Formula & Space group & System & experiment & Functional & Remark & Result \\
\hline
19H-CSi & - & - & CSi (cubic, F-43m): smallest direct gap 6.0 eV (300 K) & mBJ & - & calculated minimum direct energy gap 4.098 eV \\
CuN$_{2}$TiTl & P$\bar{4}$m2, #115 & - & - & DFT-PBEsol & - & ΔH$_{f}$ -0.36 eV/atom \\
Br$_{3}$CsV & P6$_{3}$/mmc, #194 & - & - & RPBE & not the ground state & net magnetization 0.60 μ_B/atom \\
LiCl & F-43m & - & LiCl (cubic, Fm-3m): formation enthalpy -408.8 kJ/mol (298 K) & PBE+D3 & doubtful: it includes the strain energy of another functional's geometry & ΔH$_{f}$ -1.97 eV/atom \\
Ga$_{2}$In$_{2}$SSe$_{3}$ & P3m1, #156 & biaxially strained by -0.5% in the (0001) plane & - & HSE06@PBE & - & calculated electronic band gap 1.22 eV \\
AsGa$_{4}$Sb$_{3}$ & P3m1, #156 & - & - & PET-MAD-S 1.6 (machine-learned potential) & - & volume per atom 27.4 Å^3/atom \\
CdCl$_{2}$ & R$\bar{3}$m, #166 & -1% strain applied along the [11$\bar{2}$0] axis & - & PBE+D3(BJ) & - & energy difference ΔE with respect to the unstrained lattice 0.438 meV per atom; stress along the uniaxial loading direction (positive for tension) -0.443 GPa \\
Ti2CN & P-3m1 & +1.5% uniaxial strain along [0001] & - & GFN1-xTB (tight binding) & - & volume per atom 9.7 Å^3/atom \\
Al$_{4}$Co & I4/m, #87 & +0.8% strain applied along the [001] axis & - & DFT-PBEsol & - & volume per atom 13.9 Å^3/atom \\
N$_{3}$Nb$_{2}$Ta & P2$_{1}$/m, #11 & - & - & WC & - & DOS near E$_{F}$ (about ±0.4 eV) 0.412 states/eV per atom \\
AsBiSeTe$_{2}$ & R3m, #160 & - & - & GW (G0W0 from PBE) & doubtful: the gap is so narrow that the bands may be crossed or inverted & calculated electronic band gap 0.06 eV \\
BrFNi & R3m, #160 & - & - & DFT (LDA) & - & ΔH$_{f}$ -1.01 eV/atom \\
C$_{3}$GeO$_{8}$ & C2, #5 & biaxially strained by +4.5% in the (001) plane & - & DFT-r2SCAN & - & longest C–X distance (X = first-shell neighbor) 1.530 angstrom; out-of-plane strain ε$_{⊥}$ for the (001) orientation -3.069 % \\
ScBi2GaO6 & R-3 & - & - & DFT (LDA) & - & m$_{e}$* 0.45 m_e \\
Ge$_{3}$O$_{8}$Ti & Immm, #71 & - & - & GLLB-SC & - & hole conductivity effective mass (directional harmonic mean) 1.839 m_e \\
Ge$_{2}$HfSi$_{2}$Ti$_{3}$ & Pm, #6 & - & - & DFT-PBEsol & - & ΔH$_{f}$ -0.72 eV/atom \\
N$_{3}$NbTaV & P$\bar{6}$, #174 & - & - & PET-MAD-S 1.6 (machine-learned potential) & without LO-TO splitting & highest Γ-point phonon frequency 709 cm-1 \\
LaLuO$_{3}$ & P3m1, #156 & biaxially strained by -1.6% in the (0001) plane & - & SCAN & - & volume per atom 14.1 Å^3/atom \\
AgCuSi$_{4}$Zr$_{2}$ & P$\bar{4}$m2, #115 & - & - & rSCAN & doubtful: it includes the strain energy of another functional's geometry & ΔH$_{f}$ -0.42 eV/atom \\
SeTeW & - & two-dimensional structure & - & DFT-HSE06 & - & calculated electronic band gap 1.78 eV \\
MgO$_{3}$Si ilmenite & - & biaxially strained by -1.5% in the (0001) plane & unstrained MgO3Si (R-3): volume 8.75 Å³/atom (diffraction) & MACE-MPA-0 (machine-learned potential) & - & volume per atom 8.8 Å^3/atom \\
AgInO & C2/m, #12 & - & - & DFT-PBEsol & - & ΔH$_{f}$ -0.41 eV/atom \\
Ga2TeSe & R3m & +2% biaxial strain in the (0001) plane & - & DFT (LDA) & - & frequency of the lowest Γ-point optical mode (negative values denote imaginary frequencies) 49.65 cm-1 \\
PdAs2 & Pa-3 & - & volume 17.87 Å³/atom (diffraction) & PET-OMAD-S (machine-learned potential) & - & volume per atom 17.9 Å^3/atom \\
MnCl2 & - & sheet & - & PBEsol+U & - & frequency of the lowest Γ-point optical mode (negative values denote imaginary frequencies) 143.8 cm-1 \\
FeNi$_{3}$ & Fm$\bar{3}$m, #225 & - & - & DFT (LDA) & doubtful: it includes the strain energy of another functional's geometry & energy per atom referenced to the R$\bar{3}$m structure 50.57 meV per atom \\
O$_{2}$Sn & P3$_{2}$21, #154 & keeping the TiO$_{2}$ lattice & unstrained O2Sn (P42/mnm): Poisson's ratio 0.29 (single crystal, Voigt-Reuss-Hill average of ultrasonic elastic constants); unstrained O2Sn (rutile, P42/mnm): longitudinal speed of sound 7.062 km/s (298 K, Hill average from single-crystal constants, ultrasonic pulse), transverse speed of sound 3.84 km/s, Debye temperature 563 K & DFT-PBE & - & c$_{33}$ 37.63 GPa; c$_{44}$ 9.57 GPa; Hill-averaged Poisson ratio 0.241; longitudinal sound speed in the polycrystalline material 2.429 km/s; transverse wave speed c$_{T}$ in a polycrystalline solid 1.419 km/s; Debye temperature (elastic) 172.1 K \\
PtSi & P2$_{1}$3, #198 & - & PtSi (Pnma): volume 14.95 Å³/atom (diffraction) & PET-MAD-S 1.6 (machine-learned potential) & - & volume per atom 14.9 Å^3/atom \\
B$_{2}$N$_{6}$Sc$_{3}$Y & Cm, #8 & biaxially strained by -1% in the (100) plane & - & r2SCAN+rVV10 & - & m$_{e}$* 1.19 m_e \\
NbW$_{3}$ & Cmmm, #65 & - & - & DFT-PBE & - & DOS near E$_{F}$ (about ±0.2 eV) 0.397 states/eV per atom; avg. Fermi velocity v$_{F}$ 7.438 10⁵ m/s \\
BiK$_{2}$SbTe$_{4}$ & C2/m, #12 & - & - & PET-MAD-S 1.6 (machine-learned potential) & without LO-TO splitting & highest Γ-point phonon frequency 137 cm-1 \\
NaAlGe & F-43m & - & - & MACE-MPA-0 (machine-learned potential) & - & frequency of the lowest Γ-point optical mode (negative values denote imaginary frequencies) 229.6 cm-1 \\